## Sr3Cr2O8 (space group P1)
r2SCAN+U results
volume: 13.8 Å³ per atom
experiment: Sr3Cr2O8 (R-3m): volume 13.89 Å³/atom (diffraction)

## ZnMn4F10 (space group R-3m)
r2SCAN+U results
volume: 11.3 Å³ per atom

## Nd2Pd3Ge5 (space group Ibam)
r2SCAN results
volume: 19.1 Å³ per atom

## Co2NiPdN (space group P4/mmm)
r2SCAN results
volume: 10.9 Å³ per atom